Task: estimate the rVV10 result for Mn4Pd3Ni [I4/mmm] (on the lattice of Mn4Co3Ni).
Answer: net magnetic moment μ 2.1 μ_B/atom

Task: estimate the DFT-r2SCAN result for NiTiO3 [R32] (ordered R32 structure with 88% unlike-atom pairs) (remark: not the ground state).
Answer: net magnetic moment μ 0.4 μ_B/atom
As measured, NiTiO3 (R-3) has a saturation moment per atom of 0.446 μB (in a saturating field, 1.5 K, pulsed-field magnetisation).

Task: estimate the DFT-HSE06 result for CrAl4 [I4/m] (ferromagnetic (110) planes stacked antiferromagnetically).
Answer: net magnetic moment μ 0.0 μ_B/atom

Task: estimate the DFT-HSE06 result for CrSnO2 [P63/mmc] (+−+− spin arrangement).
Answer: net magnetic moment μ 0.0 μ_B/atom

Task: estimate the rev-vdW-DF2+U+SOC result for MnNiTe2O8 [P-3m1] (in the unit cell of MnNiSe2O8).
Answer: net magnetic moment μ 0.6 μ_B/atom

Q: What does DFT-r2SCAN give for ZrNb3FeN5 [Imm2]?
A: The net magnetic moment μ is 0.3 μ_B/atom.

Q: What does vdW-DF give for Fe2Pd8Ga [C2/m]?
A: The net magnetic moment μ is 0.7 μ_B/atom.

Task: estimate the BEEF-vdW result for Mn2IrCo2PdGa2 [P-4m2].
Answer: net magnetic moment μ 1.1 μ_B/atom

Q: What does PBEsol+SOC give for Fe2Ru9Au [P4/mmm]?
A: The net magnetic moment μ is 0.1 μ_B/atom.

Task: estimate the PBEsol+SOC result for Fe2Ru9Cu [P4/mmm].
Answer: net magnetic moment μ 0.1 μ_B/atom

Q: What does r2SCAN+SOC give for BaSc2FeO6 [R-3]?
A: The net magnetic moment μ is 0.2 μ_B/atom.

Q: What does HSE03 give for CrPtPd6 [P4/mmm]?
A: The net magnetic moment μ is 0.3 μ_B/atom.

Q: What does DFT-HSE06 give for SmLa2O4Cl [P4/mmm]?
A: The net magnetic moment μ is 0.6 μ_B/atom.

Task: estimate the DFT-HSE06 result for CsRb3Mn2Sb4 [Amm2].
Answer: net magnetic moment μ 0.8 μ_B/atom

Q: What does DFT-r2SCAN give for H4MnNBr3 [P63] (remark: not the ground state)?
A: The net magnetic moment μ is 0.6 μ_B/atom.

Q: What does SOGGA11 give for Ba2Mg4CoPt [Pm]?
A: The net magnetic moment μ is 0.1 μ_B/atom.

Q: What does DFT-r2SCAN give for Au4MnSe4 [I-42m]?
A: The net magnetic moment μ is 0.4 μ_B/atom.

Task: estimate the DFT-PBEsol result for CoCuAl3 [I4mm] (in the unit cell of RuCuAl3).
Answer: net magnetic moment μ 0.0 μ_B/atom

Q: What does SCAN give for FeNiTi2O6 [R3]?
A: The net magnetic moment μ is 0.6 μ_B/atom.

Task: estimate the DFT-r2SCAN result for Na6CrNi5O12 [P-1].
Answer: net magnetic moment μ 0.3 μ_B/atom

Q: What does DFT-HSE06 give for VZrS4 [I-4]?
A: The net magnetic moment μ is 0.2 μ_B/atom.

Task: estimate the vdW-DF-cx result for NbMoF6 [P4/mmm].
Answer: net magnetic moment μ 0.4 μ_B/atom

Task: estimate the DFT-HSE06 result for Sb2CrO2S3 [I4/mmm] (ferromagnetic (001) planes stacked antiferromagnetically).
Answer: net magnetic moment μ 0.0 μ_B/atom

Q: What does DFT-PBEsol give for BaNi4InO7 [F-43m]?
A: The net magnetic moment μ is 0.7 μ_B/atom.

Q: What does DFT-PBEsol give for UCoSb [F-43m]?
A: The net magnetic moment μ is 0.7 μ_B/atom.

Q: What does BEEF-vdW give for Co3Ni5Al4 [P3m1] (remark: doubtful)?
A: The net magnetic moment μ is 0.3 μ_B/atom.

Task: estimate the AM05 result for Ti3Zn5 [Pmmm].
Answer: net magnetic moment μ 0.0 μ_B/atom

Q: What does DFT-r2SCAN give for RuCoCuAl [P4mm] (+1.5% shear, axes [001] and [110])?
A: The net magnetic moment μ is 0.5 μ_B/atom.

Task: estimate the DFT-HSE06 result for TiOsFeAl [F-43m] (ε_biax = +2.4% in the (001) plane).
Answer: net magnetic moment μ 0.7 μ_B/atom

Q: What does DFT (LDA) give for MoPt2Se6 [C2/m]?
A: The net magnetic moment μ is 0.2 μ_B/atom.

Task: estimate the r2SCAN-L result for H4CoNBr3 [P63].
Answer: net magnetic moment μ 0.3 μ_B/atom

Task: estimate the DFT (LDA) result for AlB2-type CrB2 [P6/mmm] (ε_biax = -1.5% in the (0001) plane).
Answer: net magnetic moment μ 0.1 μ_B/atom